Computed values

PBEsol gives Ag2TiS2Te (Cmc21) a reciprocal of the direction-averaged inverse hole effective mass of 0.587 m0.
r2SCAN gives the lead cadmium selenide Pb₃CdSe₄ (#123) (-3% axial strain in the [110] direction) an average volume per atom of 27.4 A^3/atom.
PBEsol gives ordered In₀.₅Ga₀.₅Se (#227) an isotropic aggregate VP of 3.546 km/s, a transverse elastic wave velocity in the polycrystal of 1.669 km/s and a Debye temperature from elastic constants of 198.7 K.
PET-OMat-S (machine-learned potential) predicts that PuZn₂ intermetallic (#227) has a Hill shear modulus of 26.77 GPa, an E_VRH of 69.40 GPa, an elastic stiffness c11 of 108.6 GPa, an elastic stiffness c12 of 30.79 GPa, an elastic stiffness c44 of 20.76 GPa and a Poisson's ratio (Voigt–Reuss–Hill average) of 0.296.
PBEsol predicts that the tantalum chromium tungsten carbide TaCrW₂C₃ (#160) (under an applied pressure of 9 GPa) has an average DOS within approximately ±0.2 eV of the Fermi level of 0.523 states/eV per atom.
PBEsol gives Co5PdNi2 (R3m) (at 5 GPa) an average DOS within approximately ±0.2 eV of the Fermi level of 1.175 states/eV per atom, a spin polarisation in the vicinity of the Fermi level of -71.95 % and a max. atomic spin moment ms of 1.755 μ_B.
rVV10 predicts that gray As (R-3m) (+1% uniaxial strain along [1-100]) (remark: without LO-TO splitting) has a highest phonon wavenumber at q = 0 (without LO–TO splitting) of 242 cm⁻¹. Experimentally, As (R-3m) has a highest zone-centre phonon of 256 cm⁻¹ (at room temperature, by Raman spectroscopy, on a single crystal).
PBEsol gives TiVRh (P2/c) an average DOS within approximately ±0.4 eV of the Fermi level of 1.036 states/eV per atom.
r2SCAN predicts that TiWAl₆ intermetallic (#12) (-1% axial strain in the [100] direction) has an average volume per atom of 15.0 A^3/atom.
r2SCAN predicts that the silver gold oxide Ag₃Au₃O₄ (#166) (+3.6% axial strain in the [0001] direction) has an average volume per atom of 16.9 A^3/atom.
HSE06@PBE predicts that GeSiO4 (P-421m) (+1.6% biaxial strain in the (100) plane, other dimensions held) has a calculated bandgap energy of 4.45 eV.
HSE06 gives CaSiF6 (R-3) (+1% uniaxial strain along [0001]) a calculated lowest direct band-gap energy E_dir of 9.764 eV and a median photon energy of the optical transitions of 20.02 eV.
PBEsol predicts that FeIrMnGa (F-43m) has an average volume per atom of 12.9 A^3/atom.
AM05 gives La2CuO4 (Cmce) (remark: doubtful: it includes the strain energy of another functional's geometry) an E_f of -2.55 eV per atom.
optB86b-vdW predicts that Si4Se5S (C2/m) has an average DOS within approximately ±0.2 eV of the Fermi level of 0.256 states/eV per atom.
HSE06 gives Mo₃Pt₅ intermetallic (#25) (+2.4% axial strain in the [100] direction) an average DOS within approximately ±0.2 eV of the Fermi level of 0.623 states/eV per atom.
MACE-MPA-0 (machine-learned potential) gives CrCo intermetallic (#62) an average volume per atom of 10.9 A^3/atom.
r²SCAN+D3(BJ) predicts that C₁₂H₁₀Cl₂HgN₂O₄ (#2) (-4.5% equibiaxial strain in (001)) has a calculated bandgap energy of 2.48 eV.
PET-OMAD-S+D3(BJ) (machine-learned potential) predicts that MgCd2ZnSe4 (P1) has a bulk modulus K of 56 GPa.
DD-r²SCANH predicts that C₇H₆N₄Se (#2) has a calculated bandgap energy of 3.88 eV.
revTPSS gives the zirconium molybdenum nitride Zr₄MoN₄ (#87) (-1.5% equibiaxial strain in (001)) an average DOS within approximately ±0.2 eV of the Fermi level of 0.203 states/eV per atom.
PET-OMat-S (machine-learned potential) predicts that Ca₂CoNi₃ intermetallic (#12) has an average volume per atom of 15.4 A^3/atom.
r2SCAN gives ZnCdSSe (#186) an average volume per atom of 24.1 A^3/atom.
PET-OMat-S (machine-learned potential) predicts that BaEu₄Y₄ intermetallic (#139) (remark: without LO-TO splitting) has a highest phonon wavenumber at q = 0 (without LO–TO splitting) of 107 cm⁻¹.